hafnium nickel silicide Hf₂NiSi₃ [Fmmm] by PBEsol → formation energy -0.74 eV/atom
copper tungsten oxide CuWO₄ [P2₁/c] by BEEF-vdW (remark: not the ground state; doubtful: the moment doesn't fit the electron count, so bands are partly filled on this k-mesh) → highest spin magnetic moment among all atomic sites 0.586 μB; vs lab value: CuWO4 (triclinic cuproscheelite, P-1): ordered moment = 0.67 μB (for Cu)
cesium tin chloride Cs₂SnCl₆ [P3̄m1], (101̄0) surface plane, thickness t = 18.7 Å by HSE06 → ionization energy 7.24 eV
SnGe4SSe4 [R3m], (11-20) surface, 7.9 Å film by r²SCAN → electron affinity χ 3.96 eV
strontium phosphide SrP₄ [P2₁/c], neutral P vacancy (4-fold site), P-rich limit, 30-atom supercell by PBEsol → E_f 1.22 eV
vanadium manganese bromide V₂MnBr₆ [C2/m], neutral Br vacancy (next to 1 Mn and 2 V), 27-atom supercell, elemental reference states by r²SCAN (remark: not the ground state; doubtful: it includes the strain energy of another functional's geometry) → E_f 3.96 eV
intermetallic ThPtIn [P6̄2m] by PBEsol → bulk modulus K 129 GPa
sodium rhodium fluoride NaRhF₆ [Fm3̄m], (001) surface plane, thickness t = 8.3 Å by HSE06 → highest spin magnetic moment among all atomic sites 1.176 μB
indium aluminum antimonide InAlSb₂ [P4̄m2], neutral In vacancy, 32-atom supercell, elemental reference states by PBEsol (remark: doubtful) → E_f 1.97 eV
cobalt germanide Co₇Ge [Pmm2], neutral Ge vacancy, Ge-rich limit, 32-atom supercell by MACE-MPA-0 (machine-learned potential) → E_f 2.07 eV
Y₂BiSbO₆ [R3] by PBEsol → volume 15.7 A^3/atom
intermetallic MgNb₂Rh₃(101) [P4/mmm], thickness t = 11.2 Å by PET-MAD-S 1.6 (machine-learned potential) → surface energy γ 2.22 J/m²
zirconium cobalt carbide ZrCoC [P6̄2m], (101̄0) surface plane, thickness t = 15.4 Å by r²SCAN → surface energy γ 2.29 J/m²
intermetallic Pt₂Au, (0001) slab, slab thickness ca. 14 Å, Miller indices {111} referred to the underlying cubic lattice by r²SCAN → density of states within about 0.2 eV of the Fermi energy 0.953 states/eV per atom
CsAuF6 [R-3m], (11-20) surface, 16.1 Å film by vdW-DF3-opt1 → ionization energy 8.86 eV
TiV3 [P4/nmm] by MEAM (force field) → Hill shear modulus 83.93 GPa, E_Hill 211.2 GPa, elastic constant C11 268.6 GPa, elastic constant C12 78.64 GPa, elastic constant C13 83.88 GPa, elastic constant C33 281.9 GPa
intermetallic ScZnIn(112̄0) [P6₃mc], thickness t = 8.9 Å by PBEsol → calculated band gap 0.00 eV
tantalum vanadium nitride TaVN [P3m1], neutral vanadium vacancy, 27-atom supercell, elemental reference states by PET-OMat-S (machine-learned potential) → E_f 2.22 eV
Mg₂CuAs₂O₈(001) [P1̄], thickness t = 18.6 Å by r2SCAN+D3(BJ)-ATM → magnetization M 0.08 μB/atom
intermetallic TiVPt₆ [P4/mmm] by mBEEF → density of states within about 0.4 eV of the Fermi energy 0.621 states/eV per atom, degree of spin polarisation around EF 44.31 %, highest spin magnetic moment among all atomic sites 1.842 μB
palladium zinc silicide Pd₅Zn₂Si [Pbam] by HSE06 → density of states within about 0.4 eV of the Fermi energy 0.213 states/eV per atom
platinum tin antimonide Pt₅SnSb [P4/mmm], neutral Pt vacancy (12-fold site), supercell of 28 atoms by BEEF-vdW → density of states within about 0.4 eV of the Fermi energy 0.348 states/eV per atom
intermetallic Hf₅Ru₄Ni(110) [P4/mmm], thickness t = 6.8 Å by r2SCAN+rVV10 → work function φ 4.44 eV
BaAg₂GeS₄(001) [I222], thickness t = 15.9 Å by HSE06 → electron affinity χ 3.46 eV